TaMo3CN in Cm was studied in DFT-LDA (remark: doubtful: it includes the strain energy of another functional's geometry), where its ΔHf equals -0.41 eV per atom.
BaZnGa in C2/m was studied in HSE06 hybrid DFT (remark: doubtful: it relaxed to a cell whose proportions differ from the given one's by over 8%), where its ΔHf equals -0.34 eV per atom.
Within PBEsol+SOC, Th2N2Se in P-3m1 (+2% [1-100] uniaxial strain, lateral dimensions fixed) is found to have a calculated energy gap of 1.20 eV.
PtCoSi in F-43m (with the lattice vectors of PtPdSi) was studied in SCAN, where its net magnetization equals 0.31 μB/atom.
Within DFT (PBEsol), Zn6S2Te3Se in P1 (remark: doubtful) is found to have an average ε∞ of 7.994 and an orientationally averaged refractive index in the long-wavelength limit of 2.827.
Within TM, ordered Ba0.5Sr0.25Ca0.25 in Pmmm is found to have a ΔHf of 0.02 eV per atom.
Within DFT (PBEsol), Be2SeTe in P-4m2 is found to have a calculated Eg^dir of 1.677 eV.
Sc4ZnCd3Sn4 in Imm2 was studied in DFT (PBEsol) (remark: doubtful: the cell and its end members may not have kept one structure), where its excess enthalpy over a mechanical mixture of P63/mmc ScZnSn and P63/mmc ScCdSn equals 7.108 meV/atom.
L12 Pt3Cu in Pm-3m was studied in MEAM (force field), where its relative energy vs. the Cmmm polymorph equals -20.76 meV/atom.
Cs2Li2SSe in P4mm was studied in mTASK, where its electron effective mass equals 0.57 mₑ.
ordered Mg0.2Zn0.8Se in I-4m2 was studied in HSE06 hybrid DFT, where its ΔHf equals -0.98 eV per atom.
Within r2SCAN meta-GGA, LiAg2SbS4 in I-4 (+1% [110] uniaxial strain, lateral dimensions fixed) is found to have a strain energy of 0.505 meV/atom and a tension-positive uniaxial stress of 0.691 GPa.
Within DFT (PBEsol), ordered AlP0.5Sb0.5 in R3m (-4.5% equibiaxial strain in (10-10)) (remark: without LO-TO splitting) is found to have a top zone-centre optical mode of 447 cm⁻¹.
Within r2SCAN meta-GGA, NbPt3 in Pm-3m (+0.5% equibiaxial strain in (001)) is found to have a density of states within about 0.2 eV of the Fermi energy of 1.287 states/eV per atom, a Fermi velocity averaged over the Fermi surface of 2.526 10⁵ m/s, a strain energy of 0.752 meV/atom and a mean biaxial stress (tension positive) of 1.491 GPa.
ordered Sn0.25Ge0.375Si0.375 in Amm2 was studied in GFN1-xTB (tight binding), where its ΘD (elastic) equals 285.9 K.
L12 TiAl3 in Pm-3m was studied in GW (G₀W₀@PBEsol), where its density of states within about 0.2 eV of the Fermi energy equals 0.622 states/eV per atom and its Fermi velocity averaged over the Fermi surface equals 5.235 10⁵ m/s.
Within DFT (PBEsol), Nb4C2SiSn in P-6m2 (remark: without LO-TO splitting) is found to have a top zone-centre optical mode of 631 cm⁻¹.
Within r2SCAN meta-GGA, CsBeP in P-6m2 is found to have a calculated energy gap of 1.07 eV.
Within vdW-DF-cx, tetragonal zircon BiVO4 in I41/amd is found to have a cell volume per atom of 14.7 Å^3/atom. Experimentally, it has a volume of 14.63 Å³/atom (diffraction).
Within DFT (PBEsol), Sr2AuO2Cl in R-3m is found to have an electron effective mass of 0.60 mₑ.
Within DFT (PBEsol), ZrAgGa in I4mm (remark: without LO-TO splitting) is found to have a top zone-centre optical mode of 200 cm⁻¹.
Within TM, InTe in Fm-3m is found to have a density of states within about 0.2 eV of the Fermi energy of 0.479 states/eV per atom and a Fermi velocity averaged over the Fermi surface of 9.550 10⁵ m/s.
Ti5NbCN5 in P3m1 was studied in HSE03, where its calculated energy gap equals 0.00 eV.
NaScS2 in P-3m1 was studied in vdW-DF-C09, where its calculated energy gap equals 1.54 eV.
Within DFT-LDA, LaZnGa2 in R-3m is found to have a density of states within about 0.2 eV of the Fermi energy of 0.385 states/eV per atom and a Fermi velocity averaged over the Fermi surface of 5.758 10⁵ m/s.
chalcopyrite ZnGeAs2 in I-42d (at 2 GPa) was studied in r2SCAN meta-GGA, where its calculated Eg^dir equals 0.780 eV. Experimentally, ZnGeAs2 (chalcopyrite, I-42d) at ambient pressure has a band gap of 1.15 eV (at Γ).
CaScP in P4/nmm was studied in DFT (PBEsol), where its B0 equals 63 GPa.
Within MACE-MPA-0 (machine-learned potential), Au2SnGeAs2 in P1 is found to have a ΔHf of -0.05 eV per atom.
Within PET-MAD-S 1.6 (machine-learned potential), Ga3Al3B2As8 in R3m is found to have a ΔHf of -0.28 eV per atom.
Within PET-MAD-S 1.6 (machine-learned potential), NbMoW10 in P-1 (remark: without LO-TO splitting) is found to have a top zone-centre optical mode of 238 cm⁻¹.
ScIrFeGa in F-43m was studied in r2SCAN+SOC, where its density of states within about 0.2 eV of the Fermi energy equals 1.494 states/eV per atom, its largest single-site spin moment (m_max) equals 2.594 Bohr magnetons and its max. abs. orbital moment on a single atom equals 0.201 Bohr magnetons.
Within MACE-MPA-0 (machine-learned potential), Y3GaO in Pm-3m is found to have a ΔHf of -1.48 eV per atom.